Fe3Si [No. 194]
functional: r2SCAN
Fe local moment: 2.51 μ_B
Si local moment: -0.16 μ_B
experiment: Fe3Si (Fm-3m): ordered moment = 2.4 μB (for Fe)

Ni2Ac2Se [No. 166]
functional: r²SCAN+rVV10
Ni local moment: 0.25 μ_B